Computed values

carbon dioxide phase I, at a pressure of 2 GPa; r2SCAN+D3(BJ) (remark: without LO-TO splitting); highest zone-center phonon frequency: 2406 cm⁻¹ [lab value: CO2 (alpha-CO2 (cubic), Pa-3): highest zone-centre phonon = 2344 cm⁻¹ (film, 65 K, infrared transmission spectroscopy)]
Ta$_{5}$C$_{4}$N in R$\bar{3}$m; PBEsol; density of states within about 0.2 eV of the Fermi level: 0.305 states/eV per atom; shear modulus (Hill average): 210.4 GPa; Young's modulus (Hill average): 523.7 GPa; elastic constant C11: 623.1 GPa; elastic constant C12: 177.2 GPa; elastic constant C13: 230.3 GPa
Sr$_{2}$ZrNbO$_{6}$ in C2/m; r2SCAN; bulk modulus: 169 GPa
sodium hydrogen sulfide (NaHS) in Cmme; r2SCAN+D3(BJ) (remark: doubtful); hole mass (harmonic mean over directions): 1.380 m_e
Fe$_{2}$Pt$_{2}$Ni$_{7}$ in C2/m; r2SCAN (remark: doubtful: it includes the strain energy of another functional's geometry); formation energy: -0.1 eV per atom
FePd$_{2}$Pt$_{5}$ in I4/mmm, at a pressure of 1.5 GPa; r2SCAN; density of states within about 0.2 eV of the Fermi level: 0.804 states/eV per atom; spin polarisation near the Fermi level: 1.98 %; largest spin moment on one atom: 3.490 μB
antimonyl chloride (SbOCl) in P4/nmm; LDA; volume: 17 Å³ per atom [lab value: SbOCl (P21/c): volume = 22.66 Å³/atom (diffraction)]
Rb2Ag2HfTe4 in C2/m, +1% biaxial strain in the (001) plane; SOGGA; volume: 30 Å³ per atom
CsNa2Sb in R-3m; PBEsol; elastic constant C13: 2.48 GPa; elastic constant C33: 9.46 GPa; elastic constant C44: 6.26 GPa; Poisson's ratio (Hill average): 0.171; longitudinal speed of sound in a polycrystal: 2.616 km/s; transverse speed of sound in a polycrystal: 1.648 km/s
Mg$_{2}$Sc$_{6}$N in Fm$\bar{3}$m; PET-MAD-S 1.6 (machine-learned potential); shear modulus (Hill average): 34.39 GPa; Young's modulus (Hill average): 88.15 GPa; elastic constant C11: 87.86 GPa; elastic constant C12: 56.90 GPa; elastic constant C44: 58.22 GPa; Poisson's ratio (Hill average): 0.281
RbKH2I4 in I422; r2SCAN; volume: 37 Å³ per atom
La2YIn3Se6 in C2/m; r2SCAN; hole mass (harmonic mean over directions): 0.280 m_e; shear modulus (Hill average): 20.01 GPa; Young's modulus (Hill average): 51.05 GPa; Poisson's ratio (Hill average): 0.276; longitudinal speed of sound in a polycrystal: 3.484 km/s